Computed values

In2YAlN4 (#156), +2.25% biaxial strain in the (0001) plane, other dimensions held by HSE06@PBE => theoretical E_gap 1.43 eV
sphalerite-type CdSe by DFT (LDA) => hole conductivity effective mass (directional harmonic mean) 0.111 m0, VRH shear modulus G 16.46 GPa, isotropic Young's modulus in the Voigt–Reuss–Hill (VRH) scheme 45.11 GPa, second-order elastic constant C11 70.37 GPa, second-order elastic constant C12 51.74 GPa; vs experiment: CdSe (F-43m): Young's modulus 53 GPa (film, on GaSb (211)B substrate, nanoindentation); CdSe (P63mc): hole mass 0.6 m_e (density-of-states), shear modulus 15 GPa (polycrystal, 298 K)
GeSi2 (#8) by AM05 => hole conductivity effective mass (directional harmonic mean) 0.179 m0
ordered Ga1.5Al0.5O3 (#8), +2.25% shear strain between [100] and [010] by DFT-PBEsol (remark: doubtful: the differences between the cells may be largely numerical noise or rounding) => hole conductivity effective mass (directional harmonic mean) 3.229 m0
Ge3N4 (Fd-3m), on the lattice of Si3N4 by PBE+D3 => theoretical direct band gap 2.851 eV
Sr2TiRuO6 (P4/mbm) by DFT-PBE => magnetic moment 0.18 μ_B/atom
In2Ga3AlN6 (#156) by DFT-r2SCAN => V/N 12.6 A^3/atom
ScNbGa2 (#25) by PET-OMAD-S (machine-learned potential) => formation energy from the elements -0.31 eV per atom
MgNb2O6 (#136) by HSE06@PBE => theoretical direct band gap 4.160 eV; vs experiment: MgNb2O6 (Pbcn): optical gap 4.2 eV (single crystal, 15 K, optical absorption edge)
ZrNbAu2 (#38) by DFT-PBE => electronic density of states near the Fermi level (within about 0.2 eV) 1.127 states/eV per atom, mean Fermi speed 2.725 10⁵ m/s
KNa4LiSb2 (#166) by HSE03 => theoretical direct band gap 0.957 eV
Ag2Se (#224), at 1 GPa by MACE-MPA-0 (machine-learned potential) => V/N 30.6 A^3/atom; vs experiment: Ag2Se (P212121) at ambient pressure: volume 19.80 Å³/atom (diffraction)
ordered Sn0.5Si0.5O2 (#3), on the lattice of TiSiO4 by DFT-HSE06 => theoretical direct band gap 4.620 eV
O1-NiO2 (P-3m1), -1.5% biaxial strain in the (0001) plane by PBE+D3(BJ) (remark: without LO-TO splitting) => highest phonon wavenumber at q = 0 (without LO–TO splitting) 647 cm⁻¹
Sc2InN3 (#164) by SevenNet-0 (machine-learned potential) => formation energy from the elements -1.22 eV per atom
LaAgV2O6 (#123), at 8 GPa by DFT-PBE => V/N 11.0 A^3/atom
RuFeSi4 (#166) by PET-OMat-S (machine-learned potential) => formation energy from the elements -0.28 eV per atom
FePTe3, sheet, +4% uniaxial strain in its plane, at right angles to a shortest lattice vector, other dimensions held by PET-MAD-S 1.6 (machine-learned potential) => energy relative to the unstrained structure 12.64 meV per atom, in-plane uniaxial stress (+ tensile, − compressive) 2.575 N/m
Cd2Hg2ZnTe5 (R3m) by SevenNet-0 (machine-learned potential) => V/N 35.2 A^3/atom
In2GeSiO7 (#8), -2.4% biaxial strain in the (010) plane by DFT-PBE => V/N 12.6 A^3/atom
rhombohedral Ni3Se2, -1.5% biaxial strain in the (0001) plane by DFT-PBE => V/N 15.0 A^3/atom; vs experiment: unstrained Ni3Se2 (R32): volume 15.22 Å³/atom (diffraction)
GeTiCSn (#25), -1% biaxial strain in the (001) plane by DFT-PBE => lattice parameter along the a axis 3.424 angstrom, cell parameter along the b axis 3.453 angstrom, unit-cell edge length c 6.589 angstrom, volumetric mass density 5.355 g/cc, mean nearest-neighbour distance 2.220 angstrom, minimum distance from C to its nearest neighbors 2.018 angstrom
ordered W0.5Mo0.5O3 (#123), at 2.5 GPa by DFT-PBE => volume strain ε_V -1.113 %
InGa2PAs2 (#156) by DFT-r2SCAN => second-order elastic constant C33 148.6 GPa, second-order elastic constant C44 35.83 GPa, isotropic Poisson ratio (VRH) 0.253, H_V (empirical estimate) 6.188 GPa, polycrystalline longitudinal elastic wave velocity v_l 4.945 km s⁻¹, shear sound speed (polycrystalline) 2.842 km s⁻¹